How well do first-principles methods describe Kurrol's salt (NaPO3) (P21/c)?

Volume
- calculated, r2SCAN+rVV10: 12.64 Å³/atom
- calculated, r2SCAN: 12.92 Å³/atom
- expt.: 13.00 Å³/atom (diffraction)
- expt.: 13.12 Å³/atom (diffraction)

Density
- calculated, r2SCAN+rVV10: 2.68 g/cm³
- calculated, r2SCAN: 2.62 g/cm³
- expt.: 2.54 g/cm³ (Kurrol's salt, monoclinic, single crystal, pycnometry or flotation)
- expt.: 2.5 g/cm³ (Kurrol's salt, monoclinic, single crystal, pycnometry or flotation)